A sheet of Bi2Sb2S3Te3 was studied in DFT (PBE) (remark: doubtful), where its valence band maximum below the vacuum level equals 6.07 eV.
the (010) CaZnF4 surface (Cmmm, No. 65) (3.5 Å thick film) was studied in DFT (PBEsol), where its valence band maximum below the vacuum level equals 6.57 eV.
Within PBE+D3(BJ), the (010) ordered Ge0.5Si0.5O2 surface (Cmmm, No. 65) (15.3 Å thick film) is found to have a valence band maximum below the vacuum level of 7.64 eV.
A 2D slab of AgInI4 (P2/m, No. 10) (number of layers: 1) was studied in HSE06 hybrid DFT, where its valence band maximum below the vacuum level equals 6.30 eV.
the (001) HfGeO4 surface (P2/c, No. 13) (9.9 Å thick film) was studied in DFT (PBE), where its valence band maximum below the vacuum level equals 5.70 eV.
Measurements on WS2 (R3m) find an ionisation energy of 5.74 eV (film, 1 layer). A sheet of 3R-WS2 (R3m) (5 layers) was studied in DFT (PBE) (remark: doubtful), where its valence band maximum below the vacuum level equals 4.83 eV.
As measured, Nb2O5 (phase not stated) has an ionisation energy of 7.79 eV. The (100) surface of Nb2O5 (Pmmn) (9.5 Å film) was studied in RPBE, where its valence band maximum below the vacuum level equals 6.15 eV.
In the lab, AlN (P63mc) shows an ionisation energy of 9.5 eV (air-exposed epitaxial film, unchanged after sputter and anneal, synchrotron ARUPS). Within DFT (PBEsol), the (10-10) wurtzite AlN surface (16.2 Å thick film) is found to have a valence band maximum below the vacuum level of 5.72 eV.
the (010) TlGaAlP3 surface (Imm2, No. 44) (6.0 Å thick film) was studied in DFT-LDA, where its valence band maximum below the vacuum level equals 5.28 eV.
The (100) surface of θ-Al2O3 (C2/m) (11.5 Å film) was studied in DFT (PBE), where its valence band maximum below the vacuum level equals 7.14 eV.
A 2D slab of ScBiSb2Se2Te4 was studied in DFT (PBE) (remark: doubtful), where its valence band maximum below the vacuum level equals 5.42 eV.
Within HSE06 hybrid DFT, an Au atom occupying a Cd lattice site in a sheet of CdBr2 (1/12 substitution) is found to have a valence band maximum below the vacuum level of 7.09 eV.
A 2D slab of Ge3H (chlorine replacing the outermost hydrogen) was studied in HSE06 hybrid DFT, where its valence band maximum below the vacuum level equals 6.37 eV.
A neutral missing Se atom in a sheet of CdSbSe3 (30-atom host supercell) was studied in SCAN (remark: doubtful), where its valence band maximum below the vacuum level equals 5.90 eV.
Within r2SCAN meta-GGA, the (111) diamond-cubic Ge surface (d_slab = 9.8 Å, hydrogen termination) is found to have a valence band maximum below the vacuum level of 4.62 eV.
Within HSE06@PBE, the (010) Li3Al2GaO6 surface (C2/m, No. 12) (8.5 Å thick film) is found to have a valence band maximum below the vacuum level of 7.34 eV.